DFT results

| Compound | Symmetry | Case | Functional | Result | measured |
|---|---|---|---|---|---|
| tetragonal NiTeO | P4/nmm, no. 129 | - | HSE12s | DOS within ~0.4 eV of EF 0.328 states/eV per atom | - |
| orthorhombic Co4SSe3 | Pmn21, no. 31 | - | r²SCAN | crystallographic density Dx 6.701 g/cm^3; average nearest-neighbour interatomic distance 2.167 angstrom; a 6.846 angstrom; b lattice parameter 6.043 angstrom; lattice constant c 6.046 angstrom; mean distance between the cobalt site and the 4 closest atoms 2.237 angstrom | - |
| tetragonal MnPd3Ni4 intermetallic | I4/mmm, no. 139 | - | r²SCAN | DOS within ~0.2 eV of EF 0.798 states/eV per atom; spin polarization P close to the Fermi level -63.11 %; GH 80.88 GPa; VRH Young's modulus 211.5 GPa; C11 253.6 GPa; C12 150.5 GPa | - |
| Cs2CuAuC4 | P4/mmm | - | r2SCAN+D3(BJ) | formation enthalpy 0.19 eV per atom | - |
| orthorhombic Al2CdZnCu4Te8 | Amm2, no. 38 | -0.5% (001) biaxial strain | r²SCAN | cell volume per atom 27.7 A^3/atom | - |
| Ba2CaF6 | I4/mmm | - | GGA-PBEsol | formation enthalpy -3.77 eV per atom | - |
| rhombohedral Sc2Se2Te | R3m, no. 160 | - | r2SCAN+rVV10 | electron effective mass m* 0.51 mₑ | - |
| LaLuO3 | R-3c | - | HSE | calculated lowest direct band-gap energy E_dir 5.738 eV | LaLuO3 (Pnma): optical gap 5.6 eV (at an unstated temperature, on a single crystal) |
| tetragonal MnLi2SiSe4 | I-42m, no. 121 | +2.25% (001) biaxial strain, out-of-plane dimension fixed | HSE | average nearest-neighbour interatomic distance 2.405 angstrom; d_min(Mn–first shell) 2.633 angstrom; distance from Mn to its farthest first-shell neighbor 2.633 angstrom | - |
| tetragonal Ti4CrNi3 intermetallic | P4/mmm, no. 123 | - | AM05 | DOS within ~0.2 eV of EF 1.237 states/eV per atom | - |
| cubic Mn2CoIn intermetallic | F-43m, no. 216 | - | SevenNet-l3i5 (machine-learned potential) | cell volume per atom 14.8 A^3/atom | - |
| orthorhombic PbMgLa2O5 (lead magnesium lanthanum oxide) | Immm, no. 71 | lattice parameters set to BaMgLa2O5 values | GGA-PBEsol | calculated lowest direct band-gap energy E_dir 2.016 eV | - |